Compound & Symmetry & Case & Method & Remark & Atomic volume [A^3/atom] & experimental value \\
\hline
SnSi3C2Ge2 & Pmm2 & -1.5% uniaxial strain along [010] & PET-OMAD-S (machine-learned potential) & doubtful: it relaxed to a cell whose proportions differ from the given one's by over 8% & 16.3 & - \\
In5N2Sb3 & I-4m2 & - & GGA-PBE & - & 26.9 & - \\
rock-salt HfN & - & - & GGA-PBE & - & 11.8 & volume = 11.53 Å³/atom (diffraction) \\
Ti4CN3 & P4/mmm & - & GFN1-xTB (tight binding) & - & 9.4 & - \\
Cd2HgTe3 & I-4m2 & biaxial ε_∥ = -1.6%, (001) plane & PET-OMAD-S (machine-learned potential) & - & 34.1 & - \\
MgCuZn4O6 & P3m1 & -1.5% biaxial strain in the (0001) plane & MACE-MPA-0 (machine-learned potential) & - & 12.1 & - \\
Ge7Si & Pmm2 & -3% biaxial strain in the (100) plane & DFT-LDA & - & 20.6 & - \\
Sn2GeTe3 & P-3m1 & - & GGA-PBEsol & - & 29.3 & - \\
TiO2 & Fd-3m & -2.4% [001] uniaxial strain & GGA-PBE & - & 24.6 & unstrained TiO2 (P42/mnm): volume = 10.38 Å³/atom (diffraction) \\
SrPd2As2 & I4/mmm & - & revPBE & - & 21.3 & - \\
Ga3AlN2As2 & Cmm2 & biaxial ε_∥ = +0.5%, (001) plane & MACE-MPA-0 (machine-learned potential) & doubtful: it relaxed to a cell whose proportions differ from the given one's by over 8% & 16.7 & - \\
ordered Cd0.75Zn0.25O & C2/m & - & GGA-PBE & - & 12.7 & - \\
A15 Ta3Sb & - & - & PET-OMat-S (machine-learned potential) & - & 18.7 & volume = 18.24 Å³/atom (diffraction) \\
Pb2CrTaO6 & Fm-3m & - & PBE+U & - & 13.0 & - \\
Fe & I4/mmm & -1.6% [100] uniaxial strain & GGA-PBE & - & 10.6 & unstrained Fe (Im-3m): volume = 11.84 Å³/atom (diffraction) \\
ZrTi3O8 & P-4m2 & at 8 GPa & GGA-PBE & - & 11.9 & - \\
Zn6WO8 & Fm-3m & at 4 GPa & DFT-LDA & - & 10.1 & - \\
HfNb5 & P2/m & - & PET-OMat-S (machine-learned potential) & - & 18.9 & - \\
Ag2NiV3O8 & R-3m & - & PBE+U & - & 12.0 & - \\
HfZrSe4 & C2/m & -2% uniaxial strain along [100] & PBE+D3(BJ) & - & 24.0 & - \\
Fe3C & Pnma & biaxial ε_∥ = -1.6%, (001) plane & PET-OMat-S (machine-learned potential) & - & 9.2 & unstrained Fe3C (Pnma): volume = 9.70 Å³/atom (300 K, diffraction) \\
MgZn2O3 & P3m1 & P = 2 GPa & GGA-PBE & - & 12.1 & - \\
ordered Sc0.6Al0.4N & R-3m & -0.75% [11-20] uniaxial strain & GGA-PBE & - & 10.3 & - \\
RuFe3N & C2 & - & PET-OMat-S (machine-learned potential) & - & 11.4 & - \\